DFT results

Compound; Symmetry; Case; Functional; V/N [Å³ per atom]; experiment
Ga₂S₂Se; #9; -; PBEsol; 22.6; -
L12 CrNi₃; #221; -; PBEsol; 10.7; -
CdInGaSe₂Te₂; #5; +2.4% strain applied along the [001] axis; PBEsol; 30.4; -
Ti₃RePt₂; #123; -; r2SCAN; 15.4; -
MgCdSi₂Sb₂P₂; #5; -; r²SCAN+rVV10; 25.0; -
ScBiO₄; #13; -; PET-OMat-S+D3(BJ) (machine-learned potential); 12.9; -
PtNiCoAl₃; #99; -; r2SCAN; 12.5; -
MnFePt2Ni8; C2/m; -; HISS; 12.9; -
HgAt₂; #36; -; r²SCAN+D3(BJ); 42.5; -
strontium hafnate; #148; biaxial ε∥ = +1%, (0001) plane; PBEsol; 14.7; -
MgYZn4; Immm; -; r2SCAN; 18.5; -
CdSnSe₂; #12; -; r2SCAN; 25.0; -
CsNbO3; R3m; -; r2SCAN; 15.4; CsNbO3 (P21/c): volume = 18.67 Å³/atom (diffraction)
platinum; -; biaxial ε∥ = +1%, (110) plane; r²SCAN+SOC; 15.4; unstrained Pt (Fm-3m): volume = 15.08 Å³/atom (diffraction)
MnNi₃S₄; #215; -; optB88-vdW; 16.9; -
aluminum diboride; #191; -0.5% strain applied along the [0001] axis; HSE06; 8.4; -